Simulation summary

| crystal | space group | system | functional | volume per atom [Å3/atom] | lab value |
|---|---|---|---|---|---|
| B2 AlRu | - | -3% biaxial strain parallel to (001) | PBEsol | 12.8 | unstrained AlRu (Pm-3m): volume = 13.39 Å³/atom (diffraction) |
| TiZrCa$_{2}$O$_{6}$ | Amm2 | - | SevenNet-l3i5+D3(BJ) (machine-learned potential) | 13.3 | - |